When Al6Te2Se3S [P3m1] (+2% (0001) biaxial strain, out-of-plane dimension fixed) is calculated with rev-vdW-DF2, the electron effective mass is 0.42 m_e.
When C6H12Te2 [P-1] is calculated with rVV10, the hole mass (harmonic mean over directions) is 1.798 m_e.
We ran PBEsol on Hf4FeCu3 [Pmmm] (+2.4% (001) biaxial strain, out-of-plane dimension fixed) and found that its mean distance to the nearest neighbour is 2.726 Å, its shortest distance from Cu to its first shell of neighbours is 2.737 Å and its longest distance from Cu to its first shell of neighbours is 3.255 Å.
When Cu9In4 [P-43m] (at 7.5 GPa) is calculated with PBEsol, the calculated band gap is 0.00 eV.
When Hf2TaVCr8 [P-4m2] is calculated with PBEsol, the formation energy is -0.07 eV/atom.
When Sr2LuO3F [P4/nmm] is calculated with mBJ, the electron effective mass is 0.60 m_e.
We ran PBEsol+DMFT on Mn2RuIn [F-43m] and found that its largest lasting moment of a d shell in the paramagnet is 3.475 μB and its largest instantaneous moment of a d shell is 3.662 μB.
We ran PBEsol on TlHgF3 [Pm-3m] and found that its shear modulus (Hill average) is 11.16 GPa, its Young's modulus (Hill average) is 31.61 GPa, its elastic constant C11 is 103.8 GPa, its elastic constant C12 is 42.27 GPa and its elastic constant C44 is 4.74 GPa.
When Co2AgNi5 [P2] (+1.5% biaxial strain in the (001) plane, other dimensions held) is calculated with r2SCAN, the magnetic moment is 0.89 μB/atom.
When FeAlGe [P4/nmm] is calculated with LDA, the formation energy is -0.28 eV/atom.
When In2PbMo2O8 [R-3m] is calculated with PBEsol+U, the calculated smallest direct gap is 2.493 eV.
When Ba2LaSbO6 [R-3] is calculated with PBEsol, the static dielectric constant is 23.7. Measurements on it find a static permittivity of 15.8 (polycrystal, resonant modes of a filled microwave cavity).